EV93 run on ScPdNi2 (space group P4/mmm, tetragonal), gold-on-palladium substitution (AuPd), 1 of 8 replaced (remark: doubtful: the average over energy may be far from the value at the Fermi level itself, and can even change the other way) finished: spin polarisation near the Fermi level = -29.52 %
HISS+SOC run on Ca2AsI (space group R-3m), (11-20) surface, 6.5 Å film finished: valence band maximum below the vacuum level = 4.05 eV
PET-OMat-S+D3(BJ) (machine-learned potential) run on K3VO4 (space group I-42m), (100) surface, 13.9 Å film finished: γ_surf = 0.50 J m-2
r²SCAN+rVV10 run on melilite-type Ca2CoSi2O7, yttrium-on-calcium substitution (YCa), 1 of 8 replaced finished: substitutional energy = 0.55 eV
MACE-MPA-0 (machine-learned potential) run on Hf3TiIn(001) surface (space group Cmcm, orthorhombic), thickness t = 8.7 Å finished: γ_surf = 1.56 J m-2
DFT-PBEsol run on FePt6Ni5 (space group Cmmm), neutral Pt vacancy (next to 1 Fe, 7 Ni and 4 Pt), 36-atom cell finished: DOS near E_F (about ±0.4 eV) = 1.312 states/eV per atom, spin polarisation near the Fermi level = -29.15 %, net spin magnetisation per cell = 24.68 Bohr magnetons, largest on-site spin moment = 3.097 Bohr magnetons
DFT-r2SCAN run on CoAuAgSn2(11-20) surface (space group P3m1, trigonal), thickness t = 8.7 Å finished: computed bandgap energy = 0.00 eV
revM06 run on SrCa2WN4 (space group Pmn21, orthorhombic), barium-on-strontium substitution (BaSr), 1 of 4 replaced finished: computed largest energy gap near the Fermi level = 5.064 eV, computed HOMO-LUMO energy gap ΔE_HL = 5.064 eV
r²SCAN+rVV10 run on Rb2RhF6 (space group P-3m1, trigonal) finished: largest on-site spin moment = 0.650 Bohr magnetons
OFR2 run on IrB3 (space group P63/mmc, hexagonal) finished: DOS near E_F (about ±0.2 eV) = 0.400 states/eV per atom
OFR2 run on Ag2RhCl6 (space group R-3, rhombohedral), neutral vacancy on the silver sublattice (VAg), 36-atom simulation cell finished: DOS near E_F (about ±0.4 eV) = 0.762 states/eV per atom
HISS run on Y3Rh2Au3(10-10) surface (space group P-62m, hexagonal), thickness t = 18.5 Å finished: computed bandgap energy = 0.00 eV
DFT-PBEsol run on Zr2PtGe (space group P21/m), (010) surface, 7.8 Å film finished: vacuum work function = 3.93 eV
DFT-r2SCAN run on Sr2GeTe4 (space group Ama2, orthorhombic), neutral vacancy on the tellurium sublattice (VTe) (site 1 of 3), relative to the pure elements, supercell of 28 atoms finished: E_form = 1.34 eV
DFT-r2SCAN run on Bi2Ge3O9 (space group P63/m, hexagonal) finished: a = 7.001 Å, unit cell dimension c = 9.902 Å [experiment: a = 7.006, c = 9.786 Å (diffraction)]
mBEEF run on AlB2-type niobium diboride (space group P6/mmm, hexagonal), rhodium-on-niobium substitution (RhNb), 1 of 8 replaced (remark: doubtful: it includes the strain energy of another functional's geometry) finished: substitutional energy = 2.45 eV
DFT-r2SCAN run on In5AlP6 (space group Pmm2), neutral P vacancy (site 3 of 4), 24-atom cell (remark: doubtful: the moment doesn't fit the electron count, so bands are partly filled on this k-mesh) finished: net spin magnetisation per cell = 0.896 Bohr magnetons, largest on-site spin moment = 0.106 Bohr magnetons
DFT-HSE06 run on Ga4NP2As (space group Cm, monoclinic), carbon-on-nitrogen substitution (CN), 1 of 4 replaced (remark: doubtful: it includes the strain energy of another functional's geometry) finished: substitutional energy = 1.88 eV
r²SCAN+SOC run on Sc3Ru2PdIn3 (space group P-62m, hexagonal) finished: DOS near E_F (about ±0.2 eV) = 0.753 states/eV per atom
DFT-HSE06 run on calcium scandate (space group Cmcm, orthorhombic), cadmium-on-calcium substitution (CdCa), 1 of 6 replaced finished: computed largest energy gap near the Fermi level = 4.568 eV, computed HOMO-LUMO energy gap ΔE_HL = 4.568 eV
DFT-r2SCAN run on arsenopyrite-type FeSbS finished: ΔE_f = -0.27 eV atom⁻¹
mBEEF run on ScRuNiZn (space group F-43m, cubic), niobium-on-scandium substitution (NbSc), 1 of 8 replaced finished: DOS near E_F (about ±0.4 eV) = 0.539 states/eV per atom
TM run on Sc3As2S (space group C2/c, monoclinic) (remark: doubtful: it includes the strain energy of another functional's geometry) finished: ΔE_f = -1.66 eV atom⁻¹
DFT-r2SCAN run on TaMo3C2N2 (space group P-6m2, hexagonal), boron-on-carbon substitution (BC), 1 of 8 replaced finished: a = 2.913 Å, unit cell dimension c = 11.40 Å, average bond length at the dopant site (6 nearest neighbors) = 2.222 Å, relative change in volume per atom = 0.627 %
DFT-PBEsol run on ordered ZnSe0.5Te0.5 (space group Cm, monoclinic), sulfur-on-tellurium substitution (STe) (site 2 of 3), 1 of 9 replaced finished: substitutional energy = -0.68 eV
DFT-HSE06 run on Ga8P3As3Sb2 (space group Amm2, orthorhombic), neutral vacancy on the gallium sublattice (VGa) (next to 4 As), relative to the pure elements, supercell of 32 atoms (remark: doubtful: it includes the strain energy of another functional's geometry) finished: E_form = 3.99 eV
PET-OMat-S+D3(BJ) (machine-learned potential) run on MgZnHg4Se6 (space group Cm) finished: transverse elastic wave velocity in the polycrystal = 1.506 km s⁻¹, Θ_D (elastic) = 167.0 K
GW (G0W0@HSE06) run on BeZnMg6S8 (space group Amm2, orthorhombic) finished: computed bandgap energy = 5.29 eV
PET-OMat-S (machine-learned potential) run on K2CuAgHf2S6 (space group Amm2, orthorhombic) finished: Voigt–Reuss–Hill shear modulus = 21.62 GPa, Young's modulus E in the Hill approximation = 54.41 GPa, max. Γ phonon freq. (computed cell) = 328.8 cm^-1, polycrystalline Poisson's ratio ν (Hill average) = 0.258, polycrystalline longitudinal elastic wave velocity v_l = 3.674 km s⁻¹, transverse elastic wave velocity in the polycrystal = 2.097 km s⁻¹
DFT-PBEsol run on NiAu4Zn3(110) surface (space group P4/mmm, tetragonal), thickness t = 8.8 Å finished: γ_surf = 1.06 J m-2
HSEsol run on SrIrNiZn(11-20) surface (space group R3m, rhombohedral), thickness t = 6.3 Å (remark: doubtful: it includes the strain energy of another functional's geometry) finished: γ_surf = 1.49 J m-2
SCAN+rVV10 run on NbTa5W3 (space group Imm2, orthorhombic) (remark: doubtful: it includes the strain energy of another functional's geometry) finished: formation energy referenced to the I4/mmm phases of NbW8 and NbTa8 = -61.98 meV atom⁻¹